* CuMnSb (space group I-4m2): vdW-DF-cx (remark: doubtful: it includes the strain energy of another functional's geometry) formation energy 0.28 eV/atom
* Pb3Ge2Si (space group P3m1), external pressure of 1.5 GPa: PBE+D3(BJ) calculated band gap 0.00 eV
* Cd5ZnO6 (space group P-3m1), +4.5% biaxial strain parallel to (0001), zero out-of-plane strain: PBEsol+D3 calculated band gap 0.00 eV; vs experiment: Cd5ZnO6 (alloy, Fm-3m): band gap 1.09 eV (film, ARPES)
* LuMnHg2 (space group P4/mmm): DFT-PBEsol net magnetic moment 0.00 μB/atom